[PBEsol+SOC] Na2ZrAs2 (P-3m1, trigonal): average volume per atom = 22.7 Å^3/atom
[DFT (PBEsol)] Na3Nb2BiO9 (P-3m1, trigonal): average volume per atom = 12.8 Å^3/atom
[DFT (PBEsol)] MgTe (Fm-3m): average volume per atom = 25.8 Å^3/atom [experiment: MgTe (P63mc): volume = 33.00 Å³/atom (diffraction)]
[AM05] PdPt2Sb2 (R-3m): average volume per atom = 19.7 Å^3/atom
[r2SCAN meta-GGA] Sc4RhIn (P4/mmm, tetragonal): average volume per atom = 21.3 Å^3/atom
[DFT (PBEsol)] CsH (P63/mmc): average volume per atom = 29.5 Å^3/atom [experiment: CsH (Fm-3m): volume = 32.40 Å³/atom (diffraction)]
[PET-OMAD-S (machine-learned potential)] Sn2Be2SSe3 (P3m1, trigonal): average volume per atom = 23.4 Å^3/atom
[r2SCAN meta-GGA] MgCd2HgO4 (Cmmm, orthorhombic): average volume per atom = 12.5 Å^3/atom
[PET-OMat-S (machine-learned potential)] Na2Li4AcScP4 (C2/m, monoclinic): average volume per atom = 18.6 Å^3/atom
[r2SCAN meta-GGA] orthorhombic CdP2, biaxially strained by +2.4% in the (001) plane: average volume per atom = 23.9 Å^3/atom [experiment: unstrained CdP2 (Pna21): volume = 23.07 Å³/atom (diffraction)]
[DFT (PBEsol)] Ta2VPd9 (P-3m1, trigonal): average volume per atom = 14.8 Å^3/atom
[DFT (PBEsol)] Zn2SiO4 (I-42d, tetragonal), at 9 GPa: average volume per atom = 10.6 Å^3/atom [experiment: Zn2SiO4 (R-3) at ambient pressure: volume = 12.46 Å³/atom (diffraction)]